Simulation summary

Within LDA, Cl substituting for N (next to 2 Hf and 4 Zr) in HfZr3N4 (Imm2) (6.25% Cl) is found to have a mean density of states in a window of roughly ±0.4 eV centred on E_F of 0.287 states/eV per atom.
Within r²SCAN, a neutral sodium vacancy defect (12-fold site) in InNa3O2 (Pmmm, orthorhombic) (24-site supercell) is found to have a mean density of states in a window of roughly ±0.4 eV centred on E_F of 0.269 states/eV per atom.
Within PBE, a neutral copper vacancy defect in TiNiCu (I4mm, tetragonal) (27-site supercell) is found to have a mean density of states in a window of roughly ±0.4 eV centred on E_F of 0.564 states/eV per atom.
Within PBE, an aluminum-for-nickel substitution in rammelsbergite (NiAs2) (Al doping level: 12.5%) is found to have a mean density of states in a window of roughly ±0.4 eV centred on E_F of 0.359 states/eV per atom.
A neutral silicon self-interstitial in CoPt3Si4 (Pm, monoclinic) (32-site supercell) was studied in r2SCAN+rVV10, where its mean density of states in a window of roughly ±0.4 eV centred on E_F equals 0.260 states/eV per atom.
A zinc-for-scandium substitution (site 5 of 5) in InSc5N5Sb (P3m1, trigonal) (1/15 substitution) was studied in r2SCAN+SOC, where its mean density of states in a window of roughly ±0.4 eV centred on E_F equals 0.146 states/eV per atom.
Within PBEsol, D03 Mn3Si (remark: doubtful) is found to have a mean density of states in a window of roughly ±0.4 eV centred on E_F of 0.858 states/eV per atom, a spin polarisation near the Fermi level of 69.68 % and a maximum atom-resolved spin moment of 2.235 Bohr magnetons. Experiment gives it an ordered moment of 0.19 μB (single crystal, for Mn, single-crystal neutron diffraction).
Within PW91, Hf2ZrMoPb2 (C2/m, monoclinic) is found to have a mean density of states in a window of roughly ±0.4 eV centred on E_F of 0.586 states/eV per atom.
MoN (P63/mmc) was studied in RPBE, where its mean density of states in a window of roughly ±0.4 eV centred on E_F equals 0.427 states/eV per atom.
An antimony-for-tungsten substitution in ordered W0.5Mo0.5N (P63/mmc, hexagonal) (1/8 substitution) was studied in PBE, where its mean density of states in a window of roughly ±0.4 eV centred on E_F equals 0.409 states/eV per atom.
Within PBE, LiAuSn (P63/mmc, hexagonal) is found to have a mean density of states in a window of roughly ±0.4 eV centred on E_F of 0.282 states/eV per atom.
Within r²SCAN, a tin-for-bismuth substitution (3-fold site) in α-Bi2Pd (C2/m, monoclinic) (Sn doping level: 6.25%) is found to have a mean density of states in a window of roughly ±0.4 eV centred on E_F of 0.408 states/eV per atom.
A carbon-for-nitrogen substitution in Fe3N (P6322, hexagonal) (1/6 substitution) was studied in PBEsol, where its mean density of states in a window of roughly ±0.4 eV centred on E_F equals 0.911 states/eV per atom, its spin polarisation near the Fermi level equals -33.50 %, its total spin magnetic moment of the cell equals 34.45 Bohr magnetons and its maximum atom-resolved spin moment equals 1.962 Bohr magnetons.
Within r²SCAN, NaBi3 (Pm-3m) is found to have a mean density of states in a window of roughly ±0.4 eV centred on E_F of 0.522 states/eV per atom.
Within PBE, IrPdSi2 (Pmn21, orthorhombic) is found to have a mean density of states in a window of roughly ±0.4 eV centred on E_F of 0.192 states/eV per atom.
Neutral antisite platinum on the aluminum sublattice in Pt5AlP (P4/mmm, tetragonal) (28-site supercell) was studied in PBEsol, where its mean density of states in a window of roughly ±0.4 eV centred on E_F equals 0.421 states/eV per atom.
Within GFN1-xTB (tight binding), GeSi3C3Sn (P3m1, trigonal) (-1.5% biaxial strain in the (0001) plane, indexed on the ordered cell) is found to have a mean density of states in a window of roughly ±0.4 eV centred on E_F of 0.223 states/eV per atom.
TaNbC2 (P-6m2) was studied in LDA, where its mean density of states in a window of roughly ±0.4 eV centred on E_F equals 0.380 states/eV per atom.
Within LDA, MoVTe4 (Pmma) (remark: doubtful) is found to have a mean density of states in a window of roughly ±0.4 eV centred on E_F of 0.541 states/eV per atom.
A neutral tin vacancy defect (next to 6 Au) in Au5CuSn6 (C2/m, monoclinic) (36-site supercell) was studied in PBEsol, where its mean density of states in a window of roughly ±0.4 eV centred on E_F equals 0.403 states/eV per atom.
Within rSCAN, Mo substituting for W in NbWCN (Pmma) (25% Mo) is found to have a mean density of states in a window of roughly ±0.4 eV centred on E_F of 0.234 states/eV per atom.
Within PBEsol, neutral interstitial carbon in Sc6CdIn (P-6m2, hexagonal) (24-site supercell) (remark: doubtful) is found to have a mean density of states in a window of roughly ±0.4 eV centred on E_F of 1.163 states/eV per atom.
A gold-for-platinum substitution in PtNiAl2 (I4/mmm, tetragonal) (1/8 substitution) was studied in AM05, where its mean density of states in a window of roughly ±0.4 eV centred on E_F equals 0.391 states/eV per atom.
Within PBE, Ti2SiGe (Pmmm) is found to have a mean density of states in a window of roughly ±0.4 eV centred on E_F of 0.617 states/eV per atom.